Simulation summary

| crystal | symmetry | case | method | remark | result | experiment |
|---|---|---|---|---|---|---|
| TiWPtAl$_{3}$ | Amm2 | - | DFT (PBEsol) | - | average DOS within approximately ±0.2 eV of the Fermi level 0.364 states/eV per atom | - |
| Co$_{2}$Si | P-62m | - | DFT (PBEsol) | - | ΔH$_{f}$ -0.40 eV per atom | Co2Si (Pnma): formation enthalpy = -117.2 kJ/mol (298 K) |
| SrZrO3 | R-3c | - | DFT (r2SCAN) | - | cell volume per atom 13.9 Å^3/atom | SrZrO3 (Pnma): volume = 13.79 Å³/atom (diffraction) |
| Y4Zr2CN5 | C2/m | - | PET-OMat-S (machine-learned potential) | - | Hill shear modulus 124.7 GPa; VRH Young's modulus 300.7 GPa; highest zone-center phonon frequency of the computed cell 566.8 1/cm; Y$_{2}$ZrN$_{3}$–Y$_{2}$ZrC$_{3}$ mixing energy (P-3m1 endmembers as reference) 9.393 meV/atom; Voigt-Reuss-Hill Poisson ratio ν$_{VRH}$ 0.205; longitudinal wave velocity of the polycrystalline aggregate 7.404 km s⁻¹ | - |
| LuAgO | P4/nmm | - | AM05 | - | calculated E$_{gap}$ 0.00 eV | - |
| K$_{2}$TlVSe$_{4}$ | I-42m | uniaxial [001] strain of +1% | PET-OMat-S+D3(BJ) (machine-learned potential) | - | total energy per atom referenced to zero strain 0.438 meV/atom; uniaxial stress (tension positive) 0.487 GPa | - |
| Mo$_{3}$Rh$_{2}$Ni | P-6m2 | - | SevenNet-0 (machine-learned potential) | without LO-TO splitting | top zone-centre optical mode 251 1/cm | - |
| SrPd2In5 | Immm | - | DFT (r2SCAN) | without LO-TO splitting | top zone-centre optical mode 211 1/cm | - |